Computed values

- paraelectric hexagonal yttrium manganite: DFT (PBE) mean atomic volume 13 A^3/atom; vs measured: YMnO3 (P63cm): volume 12.49 Å³/atom (diffraction)
- trigonal Ge11Sn (P3m1): SevenNet-0 (machine-learned potential) bulk elastic modulus 42 GPa
- monoclinic lanthanum manganese iron oxide (La2MnFeO6) (P2_1/c): PBE+U E_f -2.9 eV atom⁻¹
- tetragonal potassium tetrafluoroargentate(II) (I4/mmm), -0.75% biaxial strain in the (110) plane: PET-MAD-S 1.6 (machine-learned potential) total energy per atom referenced to zero strain 0.307 meV per atom, half-trace of the in-plane stress tensor (compression negative) -0.409 GPa
- orthorhombic praseodymium manganese boride (PrMnB4) (Pbam): DFT (PBE) mean atomic volume 10 A^3/atom
- orthorhombic In4As3Sb (Pmm2): PET-OMat-S (machine-learned potential) Debye temperature from elastic constants 217.8 K
- alpha-lithium nitride, -0.5% biaxial strain in the (0001) plane: AM05 lowest Γ-point phonon frequency excluding acoustic modes (imaginary reported as negative) -93.13 cm⁻¹
- hexagonal LiBaBi intermetallic (P-62m): SevenNet-0 (machine-learned potential) (remark: without LO-TO splitting) highest-frequency Γ mode without LO–TO splitting 196 cm⁻¹
- tetragonal FePtNi6 intermetallic (P4/mmm): MACE-MPA-0 (machine-learned potential) (remark: without LO-TO splitting) highest-frequency Γ mode without LO–TO splitting 249 cm⁻¹
- monoclinic Fe3CoNi2 intermetallic (C2/m): SevenNet-0 (machine-learned potential) E_f 0.0 eV atom⁻¹
- WSeTe, 2D form: DFT (PBE) CBM depth below vacuum 3.5 eV
- rhombohedral GaBPSb (R3m): rev-vdW-DF2 mean atomic volume 19 A^3/atom
- hexagonal dysprosium manganese phosphide (Dy2Mn12P7) (P-6): DFT (PBE) mean atomic volume 13 A^3/atom
- tetragonal strontium zirconium tin oxide (Sr2ZrSnO6) (P4/mmm): DFT (r2SCAN) hole effective mass (harmonic mean over directions) 1.419 m_e
- tetragonal niobium manganese arsenide (Nb4MnAs) (P4/mcc): DFT (PBE) mean atomic volume 17 A^3/atom
- tetragonal tin silicide (SnSi11) (P-4m2): GFN1-xTB (tight binding) mean atomic volume 23 A^3/atom